Computed values

CaMoO3 (I4/mcm) / PET-MAD-S 1.6 (machine-learned potential) / atomic volume 11.8 Å³ per atom [observed: CaMoO3 (Pnma): volume 11.84 Å³/atom (diffraction)]
Nb2GaSn3 (Fdd2), in the Nb2Sn3Pb lattice / HISS+SOC / electronic density of states near the Fermi level (within about 0.4 eV) 0.362 states/eV per atom